Formula; Symmetry; experiment; Theory; E_form [eV atom⁻¹]
Na3AlP2; Ibam; -; DFT (r2SCAN); -0.7
TlScTe2; R-3m; -; r2SCAN+rVV10; -1.1
ε-TiH2; I4/mmm; formation enthalpy -144 kJ/mol (the most negative of five values that differ by 15%); DFT (PBEsol); -0.6
W2BaTl2O8; R-3m, #166; -; DFT (r2SCAN); -2.3
RaTe3; P-421m, #113; -; r2SCAN+rVV10; -1.0
Zr2CaSrO6; P42mc, #105; -; DFT (PBEsol); -3.4
LaPbOF3; R3m, #160; -; DFT (r2SCAN); -3.3
Bi2HgSe2Cl4; Pnnm; -; DFT (PBEsol); -0.7
HgTl2I4; I-42m, #121; -; DFT (r2SCAN); -0.6
NbI5Cl6; P-1, #2; -; r2SCAN+rVV10; -0.8
Ga3InSeS3; R3m, #160; -; r2SCAN+rVV10; -0.7
Cu3VO4; Cm; -; DFT (r2SCAN); -1.4